Simulation summary

Crystal, Space group, Case, lab value, Method, Remark, Computed direct band gap [eV]
Ba1 Hf1 O6 Sc2, R32, -, -, PBE+U+D3(BJ)-ATM, -, 2.867
LaYO3, P3m1, at 2.5 GPa, -, GW (G0W0 from PBE), -, 6.277
Rb2KInF6, Fm-3m, "+3.6% biaxial strain in the (001) plane, other dimensions held", -, HSE06@PBE, -, 7.502
O4 Ti1 Zr1, Cm, -1.6% uniaxial strain along [010], "unstrained O4 Ti1 Zr1 (alloy, Pbcn): band gap = 3.65 eV (diffuse reflectance at room temperature)", GLLB-SC, -, 5.665
K2 Nb1 O6 V1, Fm-3m, -, -, DFT-HSE06, -, 1.689
quartz (SiO2), P3221, -, "SiO2 (P42/mnm): optical gap = 8.75 eV (single crystal, 290 K, optical absorption threshold)", PBE0@PBE, -, 8.745
Hg1 Sn1 Te3 Zn1, Cm, -, -, r2SCAN+rVV10, -, 1.248
B4 Ga1 P5, Cm, -1.2% biaxial strain in the (001) plane, -, PBE+D3(BJ), -, 0.672
PbGe3Si2N8, Pm, -, -, HSE06@PBE, -, 2.452
Al2 As1 Sb1, R3m, +1.5% shear strain between [1-100] and [0001], -, HSE06@PBE, -, 1.185
LaGa5Al2O12, R3, -, -, HSE06@PBE, -, 4.402
GeSc2Se2Te2, I-4m2, -, -, vdW-DF-cx, doubtful: the gap is so narrow that the bands may be crossed or inverted, 0.214